Computed values

ordered Ba$_{0.25}$Sr$_{0.75}$NiSi (No. 107), (100)-plane biaxial strain: +2.25%, cell clamped out of plane by optPBE-vdW -> density of states within about 0.4 eV of the Fermi level 0.728 states/eV per atom, energy relative to the unstrained cell 4.998 meV/atom, mean in-plane stress, positive in tension 1.446 GPa
NiPtGe (No. 216) by vdW-DF-cx -> density of states within about 0.2 eV of the Fermi level 0.580 states/eV per atom, mean Fermi velocity 5.068 10⁵ m/s
YAu (No. 63) by PBEsol -> density of states within about 0.2 eV of the Fermi level 0.706 states/eV per atom, mean Fermi velocity 3.787 10⁵ m/s
ordered Hg$_{0.25}$Zn$_{0.75}$S (No. 8), pressurized to 1.5 GPa by Stillinger-Weber (force field) (remark: without LO-TO splitting) -> top optical phonon 470 cm⁻¹
InAl$_2$P$_2$As (No. 119) by r²SCAN -> hole mass (harmonic mean over directions) 0.283 m_e
LuTaS$_4$ (No. 15), +1.5% uniaxial deformation along [001], cell otherwise fixed by PBEsol (remark: without LO-TO splitting) -> top optical phonon 426 cm⁻¹
CaCuF6 (R-3) by LDA (remark: doubtful: the average over energy may be far from the value at the Fermi level itself, and can even change the other way) -> density of states within about 0.2 eV of the Fermi level 0.653 states/eV per atom
full-Heusler CrCo$_2$Al, +2% isotropic strain within the (001) plane by HSE06 (remark: doubtful: the cell isn't fully relaxed) -> volume 13 Å³ per atom
ordered In$_{0.25}$Ga$_{0.25}$Al$_{0.5}$Sb (No. 38) by TASK -> hole mass (harmonic mean over directions) 0.161 m_e
Cu$_2$MgSiO$_4$ (No. 12) by PBEsol -> elastic Debye temperature 590.2 K
InSbSe$_3$ (No. 36), -1.5% strain applied along the [100] axis by MACE-MPA-0+D3(BJ) (machine-learned potential) (remark: without LO-TO splitting) -> top optical phonon 214 cm⁻¹
copper selenophosphate (No. 121) by LDA+U (remark: without LO-TO splitting) -> top optical phonon 391 cm⁻¹
HfPtSi (No. 216), pressurized to 2.5 GPa by r²SCAN -> volume 18 Å³ per atom [expt.: HfPtSi (Pnma) at ambient pressure: volume = 15.91 Å³/atom (diffraction)]
Sc$_2$ZrZn$_3$ (No. 123) by PBEsol -> volume 18 Å³ per atom
ordered AlP$_{0.5}$As$_{0.5}$ (No. 160), +2.25% isotropic strain within the (0001) plane by r²SCAN -> volume 22 Å³ per atom
KNa$_2$Au$_3$As$_2$ (No. 166) by SG4 -> volume 23 Å³ per atom
cesium hexafluorohafnate (No. 164) by LDA+U -> theoretical smallest direct gap 7.252 eV
Rh$_4$Cu (No. 87) by LDA -> energy of formation 0.1 eV per atom
CuAl2-type iron digermanide by AM05 -> density of states within about 0.2 eV of the Fermi level 0.506 states/eV per atom, spin polarisation near the Fermi level -18.58 %, largest spin moment on one atom 1.358 μB [expt.: ordered moment = 1 μB (for Fe, 4.2 K, approximate)]
ordered Y$_3$ZnAl$_{0.5}$In$_{1.5}$ (No. 107) by r2SCAN-L -> density of states within about 0.4 eV of the Fermi level 0.588 states/eV per atom
La$_2$Cr$_2$O$_3$S$_2$ (No. 139) by PBEsol (remark: not the ground state) -> density of states within about 0.2 eV of the Fermi level 0.498 states/eV per atom, spin polarisation near the Fermi level 12.33 %, largest spin moment on one atom 1.494 μB
NaTbO$_2$ (No. 141) by r²SCAN -> theoretical band gap 1.3 eV
LiSr$_2$CuO$_4$ (No. 123) by HSE06 -> elastic Debye temperature 465.4 K
CoNiAs (No. 129) by PBEsol -> volume 12 Å³ per atom
ordered Ba$_2$Al$_{0.5}$Ga$_{1.5}$O$_5$ (No. 42) by PBEsol -> lowest optical phonon at the zone centre (negative if imaginary) -202.3 cm⁻¹
Ta3Mo (Cmmm) by PBEsol -> resistivity at 300 K 12 μΩ cm
SnTi$_3$C$_2$Ge$_2$ (No. 25) by SevenNet-0 (machine-learned potential) (remark: doubtful: it relaxed to a cell whose proportions differ from the given one's by over 8%; without LO-TO splitting) -> top optical phonon 664 cm⁻¹
CsNaPH (No. 156), pressurized to 3 GPa by PBEsol+D4 -> volume 22 Å³ per atom
MgPO$_3$ (No. 148) by PBEsol -> mean electron mass 0.86 electron masses
GaAl3Sb3As (Pmm2), +1.5% biaxial strain in the (100) plane by PBE0-1/3 -> lowest optical phonon at the zone centre (negative if imaginary) 68.49 cm⁻¹
ordered Cd$_{0.25}$Zn$_{0.75}$S$_{0.75}$Te$_{0.25}$ (No. 156) by GLLB-SC -> theoretical smallest direct gap 0.767 eV
SrCu$_2$O$_2$ (No. 141), +1.6% strain applied along the [110] axis by r2SCAN+D4 (remark: doubtful: the differences between the cells may be largely numerical noise or rounding) -> mean electronic relative permittivity 5.585